Simulation summary

formula  symmetry  system  theory  volume [Å³ per atom]  experiment
Li2H4TeO6  C2/m, monoclinic  -  r2SCAN+rVV10  8.6  -
Ca3Cr2Si3O12 garnet  -  -  r2SCAN+U  10.8  volume 10.79 Å³/atom (diffraction)
MoRe2Si5  P4/mmm  no spin  DFT (r2SCAN)  13.1  -
Ni2AlSe4  P-3m1, trigonal  -  r2SCAN+rVV10  19.3  -
NaNb12C9S6  P-31m, trigonal  -  DFT (r2SCAN)  14.6  -
SrIr4Al2Si2  P4/nmm, tetragonal  -  DFT (r2SCAN)  15.8  -
ScHf6Zr3N12  P2/m  -  DFT (LDA)  12.2  -
AuTi15O32  P-1, triclinic  -  r2SCANh  10.4  -